r2SCAN+U gives Ni₂Ti₃V(PO₄)₆ (P1, #1) a conduction-band effective mass at 9° from [111] of 22 m_0.

r2SCAN+rVV10 predicts that Cs₃InBr₆ (P4₂/m, #84) has an in-plane (ab) electron effective mass of 0.73 m_0 and an electron effective mass along the c axis of 0.53 m_0.

DFT-r2SCAN predicts that Sr₂PtTiO₆ (I4/m, #87) has an in-plane (ab) electron effective mass of 0.28 m_0 and an electron effective mass along the c axis of 17 m_0.

DFT-r2SCAN gives Mg2Nb2O7 (C2/m) an electron effective mass m* along a direction tilted 3° from the reciprocal axis a* of 1.4 m_0, an electron mass 3° off the c-axis of 2.5 m_0 and an electron effective mass along b of 5.3 m_0.

r2SCAN+rVV10 predicts that RbBaPS4 (Pnma) has an electron effective mass along b of 0.56 m_0, an electron effective mass along the c axis of 0.72 m_0 and a conduction-band effective mass along a of 0.99 m_0.

r2SCAN+rVV10 predicts that C₂H₄N₄O₂S₂ (P2₁/c, #14) has an electron mass 7° off the a-axis of 4.5 m_0, an electron effective mass at 7° from c* of 10 m_0 and an electron effective mass along b of 26 m_0.

r2SCAN+rVV10 predicts that CdAt (P-3m1) has an in-plane (ab) electron effective mass of 0.15 m_0 and an electron effective mass along the c axis of 0.11 m_0.

r2SCAN+rVV10 predicts that Ra₃SrSe₄ (Cmmm, #65) has an electron effective mass along b of 0.40 m_0, a conduction-band effective mass along a of 0.49 m_0 and an electron effective mass along the c axis of 0.49 m_0.

r2SCAN+U predicts that K₂MgFeCl₆ (C2/m, #12) has an electron effective mass along b of 4.7 m_0 and an effective electron mass along c* of 4.7 m_0.

r2SCAN+rVV10 predicts that Bi₂Te₃ (P-3m1, #164) has an in-plane (ab) electron effective mass of 0.13 m_0 and an electron effective mass along the c axis of 0.75 m_0. In experiments on Bi2Te3 (rhombohedral tetradymite, R-3m), the electron mass is 0.25 m_e (single crystal, in the basal plane, 300 K, time-resolved ARPES). In experiments on Bi2Te3 (tetradymite, R-3m), the electron mass is 0.58 m_e (density-of-states).

r2SCAN+rVV10 predicts that K3MgCd2Cl9 (P-3m1) has an in-plane (ab) electron effective mass of 0.32 m_0 and an electron effective mass along the c axis of 0.36 m_0.

DFT-r2SCAN gives CaIn₂O₄ (Cmcm, #63) an electron effective mass along the c axis of 0.26 m_0, a conduction-band effective mass along a of 0.28 m_0 and an electron effective mass along b of 0.29 m_0.

r2SCAN+rVV10 predicts that C₈H₁₄N₆S₂Zn (P-1, #2) has an electron mass 16° off the a-axis of 1.8 m_0, an electron mass 11° off the c-axis of 5.5 m_0 and an effective mass of electrons (11° from the normal to the a–c plane) of 24 m_0.

DFT-r2SCAN predicts that PbVSbO₆ (P312, #149) has an in-plane (ab) electron effective mass of 0.97 m_0 and an electron effective mass along the c axis of 31 m_0.

r2SCAN+rVV10 gives Ba₃Mg₂Bi₄ (C2/m, #12) an electron effective mass along b of 0.44 m_0, a conduction-band effective mass at 7° from [10−1] of 0.63 m_0 and a conduction-band effective mass at 14° from [101] of 2.9 m_0.

r2SCAN+U predicts that KTlWF6 (P-31c) has an in-plane (ab) electron effective mass of 24 m_0.

r2SCAN+rVV10 predicts that AcCd₃P₃ (P6₃/mmc, #194) has an in-plane (ab) electron effective mass of 0.46 m_0 and an electron effective mass along the c axis of 0.91 m_0.

DFT-r2SCAN gives LiSr2CoN2 (P42/mnm) an in-plane (ab) electron effective mass of 0.94 m_0 and an electron effective mass along the c axis of 0.54 m_0.

r2SCAN+rVV10 gives K6Na3AlSb4 (P63/mmc) an in-plane (ab) electron effective mass of 0.20 m_0 and an electron effective mass along the c axis of 0.60 m_0.

r2SCAN+U+rVV10 gives Cs₂Mn₃Cl₈ (C2/m, #12) an electron effective mass along b of 0.46 m_0, an electron mass 14° off the a-axis of 0.62 m_0 and an electron effective mass at 14° from c* of 0.64 m_0.

r2SCAN+U+rVV10 gives Cs₂MnCl₄F₂ (I4/mmm, #139) an in-plane (ab) electron effective mass of 3.3 m_0.

r2SCAN+rVV10 predicts that ammineite (Cu(NH₃)₂Cl₂) has a conduction-band effective mass along a of 4.3 m_0, an electron effective mass along the c axis of 5.2 m_0 and an electron effective mass along b of 7.0 m_0.

r2SCAN+U gives SrCrVO₅ (C2/c, #15) an electron effective mass along b of 1.3 m_0, an electron effective mass at 10° from c* of 2.4 m_0 and an electron mass 10° off the a-axis of 3.2 m_0.

r2SCAN+U predicts that GdMo₅O₈ (P2₁/c, #14) has an electron effective mass along b of 6.7 m_0, a conduction-band effective mass at 3° from [10−1] of 9.6 m_0 and a conduction-band effective mass at 10° from [101] of 12 m_0.